{"formula": "HgK₂Se₄Sn", "sg": "I4̄2m", "case": "+3% biaxial strain in the (001) plane, other dimensions held", "xc": "r2SCANh", "computed smallest direct gap [eV]": 2.543, "energy relative to the unstrained cell [meV/atom]": 7.361, "mean in-plane stress, positive in tension [GPa]": 1.309}
{"formula": "BrCsO₆Ti", "sg": "P312", "case": "on the lattice of CsTiO6I", "xc": "DFT-PBEsol", "remark": "doubtful", "mean electronic relative permittivity": 4.297, "long-wavelength refractive index (mean over directions)": 2.073}
{"formula": "BrCs₂F₃Sn", "sg": "I4mm", "xc": "SevenNet-0 (machine-learned potential)", "volume [Å³ per atom]": 32}
{"formula": "Ti3Au", "sg": "P4/mmm", "xc": "PET-OMAD-S (machine-learned potential)", "lowest optical phonon at the zone centre (negative if imaginary) [cm⁻¹]": 95.52}
{"formula": "GaAl4P5", "sg": "Imm2", "xc": "GFN1-xTB (tight binding)", "shear modulus (Hill average) [GPa]": 37.31, "Young's modulus (Hill average) [GPa]": 94.33, "Poisson's ratio (Hill average)": 0.264, "Vickers hardness (empirical estimate) [GPa]": 5.634, "longitudinal speed of sound in a polycrystal [km/s]": 6.751, "transverse speed of sound in a polycrystal [km/s]": 3.822}
{"formula": "CoNiPt₂Si₂", "sg": "R3m", "xc": "SevenNet-0 (machine-learned potential)", "remark": "doubtful: it relaxed to a cell whose proportions differ from the given one's by over 8%", "lowest optical phonon at the zone centre (negative if imaginary) [cm⁻¹]": 73.91}
{"formula": "Hf₅Pd₃", "sg": "P4/mmm", "xc": "DFT-r2SCAN", "lowest optical phonon at the zone centre (negative if imaginary) [cm⁻¹]": 42.55}
{"formula": "lithium niobite (LiNbO₂)", "case": "-1% uniaxial strain along [11-20]", "xc": "DFT-PBEsol", "volume [Å³ per atom]": 9, "experiment": "unstrained LiNbO2 (P63/mmc): volume = 9.66 Å³/atom (diffraction)"}
{"formula": "ordered Ga₀.₂Al₀.₈N", "sg": "Imm2", "xc": "PET-OMat-S+D3(BJ) (machine-learned potential)", "remark": "without LO-TO splitting", "top optical phonon [cm⁻¹]": 786}
{"formula": "AgCsTe₂Zn", "sg": "I4̄m2", "xc": "DFT-r2SCAN", "energy of formation [eV per atom]": -0.7}
{"formula": "MgCdPd3Si", "sg": "R3m", "xc": "HSE03", "density of states within about 0.4 eV of the Fermi level [states/eV per atom]": 0.230}
{"formula": "SrMg2Si2", "sg": "I4/mmm", "case": "on the lattice of BaMg2Si2", "xc": "DFT-r2SCAN", "remark": "doubtful: two programs disagree under PBEsol", "Drude plasma energy (mean over directions) [eV]": 2.476, "resistivity times mean free path, ρλ (mean over directions) [10⁻¹⁶ Ω m²]": 43.09, "resistivity times mean free path, ρλ (along c) [10⁻¹⁶ Ω m²]": 38.59}
{"formula": "MgZn2S3", "sg": "P-4m2", "xc": "r2SCAN+D3(BJ)", "volume [Å³ per atom]": 20}
{"formula": "Ba₂GeTe₄", "sg": "P2₁/m", "xc": "DFT-HSE06", "remark": "without LO-TO splitting", "top optical phonon [cm⁻¹]": 241}
{"formula": "AlBN2", "sg": "Pmc21", "case": "-3.6% biaxial strain in the (100) plane", "xc": "PET-OMat-S (machine-learned potential)", "volume [Å³ per atom]": 8}
{"formula": "AlLiO₄Si", "sg": "I4̄", "xc": "PET-MAD-S 1.6 (machine-learned potential)", "volume [Å³ per atom]": 11, "experiment": "AlLiO4Si (Pna21): volume = 11.54 Å³/atom (diffraction)"}